| compound | space group | case | method | remark | atomic volume [Å3/atom] | experiment |
|---|---|---|---|---|---|---|
| quartz (SiO$_{2}$) | P3$_{1}$21 | -0.5% equibiaxial strain in (0001) | Vashishta (force field) | - | 12.5 | unstrained SiO2 (P3221): volume = 12.54 Å³/atom (diffraction) |
| PdRuNi$_{2}$Ge$_{2}$Si$_{2}$ | Pm | at a pressure of 5 GPa | PBE | - | 13.6 | - |
| BaPbHf2O6 | Pmm2 | - | PBEsol | doubtful | 14.2 | - |
| CsSnBrI2 perovskite | P4/mmm | +1.5% biaxial strain in the (001) plane | PET-OMAD-S (machine-learned potential) | - | 44.4 | - |